DFT results

formula, space group, system, theory, remark, result, experimental value
KScTe2, R-3m, -, AM05, -, calculated smallest direct gap 1.245 eV, -
ThMn₂Si₂, I4/mmm, spins up-up-down, DFT-PBEsol, -, volume 16.0 Å³/atom, ThMn2Si2 (I4/mmm): volume = 16.70 Å³/atom (diffraction)
Mn3Co3Al5Ge, Cmm2, -, PBEsol+SOC, -, "density of states within about 0.4 eV of the Fermi level 0.500 states/eV per atom; largest spin moment on one atom 2.437 μB; largest orbital moment on one atom, in size 0.026 μB", -
Ga6Al2P5Sb3, R3m, +1.6% biaxial strain in the (11-20) plane, DFT-PBEsol, -, "energy relative to the unstrained cell 4.771 meV/atom; mean in-plane stress, positive in tension 2.123 GPa", -
C₁₇Fe₅PdO₁₆, P1̄, -, r2SCAN+rVV10, -, energy of formation -0.64 eV/atom, -
Zn₇CuO₈, P4/mmm, +1% biaxial strain in the (110) plane, DFT-PBEsol, -, net moment 0.03 μB/atom, -
Ga₄BN₄As, R3m, -, r2SCAN+rVV10, -, calculated band gap 0.00 eV, -
Th3P4-type Sm₃S₄, -, -, TM, -, largest spin moment on one atom 5.188 μB, -
TaMn₂P₂, I4/mmm, -, DFT-HSE06, doubtful: it includes the strain energy of another functional's geometry, energy of formation 0.18 eV/atom, -
Cu3Ti-type Cu₃Sn, -, +2.4% uniaxial strain along [010], DFT-r2SCAN, -, volume 14.2 Å³/atom, unstrained Cu3Sn (Pmmn): volume = 14.05 Å³/atom (diffraction)
MnRu₅Si₄, P4/mmm, -, PET-OMat-S (machine-learned potential), not the ground state, lowest optical phonon at the zone centre (negative if imaginary) 55.71 cm⁻¹, -
Ba₂LaNbO₆, Fm3̄m, -, DFT-HSE06, -, calculated smallest direct gap 4.605 eV, -